tetragonal InGa2Al2As5 in I-4m2, no. 119, +2% biaxial strain in the (001) plane; revPBE; volume: 26.3 Å³/atom
tetragonal ScP2S4I in P4/mmm, no. 123, at 3 GPa; r2SCAN; volume: 23.3 Å³/atom
marcasite iron disulfide in Pnnm, no. 58, -0.8% uniaxial strain along [001]; PET-OMat-S (machine-learned potential); volume: 13.5 Å³/atom; vs lab value: unstrained FeS2 (Pnnm): volume = 13.61 Å³/atom (diffraction)
tetragonal LiSbO2 in P4mm, no. 99; rev-vdW-DF2; volume: 14.6 Å³/atom
Mo2CoNiP2 in P-62m, -1% biaxial strain in the (0001) plane; PBE; volume: 12.1 Å³/atom
tetragonal VZn2Al in P4/mmm, no. 123; PBEsol; volume: 13.5 Å³/atom
rhombohedral HfNbCN in R3m, no. 160, -0.5% uniaxial strain along [0001]; PBE; volume: 11.6 Å³/atom
monoclinic Hf2Ta5N7 in C2/m, no. 12; r2SCAN; volume: 10.9 Å³/atom
MnFeNi in Imm2, -2.4% biaxial strain in the (001) plane; PBEsol (remark: doubtful); volume: 9.8 Å³/atom
inverse perovskite Ba3PbO in Pm-3m; PBE+D3(BJ); volume: 33.8 Å³/atom; vs lab value: volume = 32.54 Å³/atom (diffraction)
hexagonal TiAl3C3 in P63/mmc, no. 194; r2SCAN; volume: 10.9 Å³/atom
orthorhombic TaTi3Si3Ge in Pmm2, no. 25, +2.4% biaxial strain in the (001) plane; PBEsol; volume: 15.2 Å³/atom
WMn2Sn in Fm-3m; PET-OMat-S (machine-learned potential); volume: 14.2 Å³/atom; vs lab value: volume = 15.75 Å³/atom (diffraction)
Na4SnS4 in P-421c, +2% uniaxial strain along [110]; PET-OMAD-S (machine-learned potential); volume: 23.7 Å³/atom
Li3Cd in Fm-3m, +1.5% uniaxial strain along [111]; PBEsol; volume: 17.8 Å³/atom
hexagonal SrZrRu6Si4 in P6/mmm, no. 191, at 2 GPa; MACE-MPA-0 (machine-learned potential); volume: 16.2 Å³/atom
hexagonal La5Sb3 in P63/mcm, no. 193; PET-MAD-S 1.6 (machine-learned potential); volume: 33.2 Å³/atom
orthorhombic Ag3In3Sn2 in Pmm2, no. 25; PET-OMAD-S (machine-learned potential); volume: 22.3 Å³/atom
BaAg2S2 in P-3m1, +1.5% biaxial strain in the (10-10) plane; PBEsol; volume: 23.4 Å³/atom; vs lab value: unstrained BaAg2S2 (P-3m1): volume = 23.97 Å³/atom (diffraction)
hexagonal Pd6AlBBi in P-6, no. 174, -3.6% uniaxial strain along [0001]; r2SCAN; volume: 14.9 Å³/atom
orthorhombic FeNi3B2 in Fmm2, no. 42, +1.5% biaxial strain in the (100) plane; PBE; volume: 9.0 Å³/atom
cubic TiMoCo4 in F-43m, no. 216, +0.5% uniaxial strain along [111]; MACE-MPA-0 (machine-learned potential); volume: 12.3 Å³/atom
orthorhombic Hf2ZrNbO8 in Pmm2, no. 25, +2% uniaxial strain along [100]; PBEsol; volume: 10.8 Å³/atom
tetragonal ScTa in P4/mmm, no. 123; PBE; volume: 20.2 Å³/atom
In2ScAlN4 in Cm, -2% uniaxial strain along [100]; r2SCAN; volume: 13.8 Å³/atom
orthorhombic sodium ferrate (Na2FeO4) in Cmcm, no. 63, spins ferromagnetic; r2SCAN; volume: 13.4 Å³/atom
HfZrN2 in P4/nmm, +2% biaxial strain in the (001) plane; SevenNet-0 (machine-learned potential); volume: 12.3 Å³/atom
CdZnSeS in Pmm2, -3% biaxial strain in the (001) plane; Stillinger-Weber (force field); volume: 23.0 Å³/atom
hexagonal molybdenum mononitride (MoN) in P63/mmc, no. 194, -0.8% biaxial strain in the (0001) plane; r2SCAN; volume: 9.9 Å³/atom; vs lab value: unstrained MoN (P63mc): volume = 10.01 Å³/atom (diffraction)
monoclinic LiAuI4 in P21/c, no. 14; PBE+D3(BJ); volume: 31.9 Å³/atom; vs lab value: volume = 33.09 Å³/atom (diffraction)
tetragonal Ba2BiTaO6 in P4/mmm, no. 123; CHGNet 0.3.0 (machine-learned potential); volume: 16.4 Å³/atom
monoclinic Ga5N2Sb2As in C2, no. 5; PET-MAD-S 1.6 (machine-learned potential); volume: 19.2 Å³/atom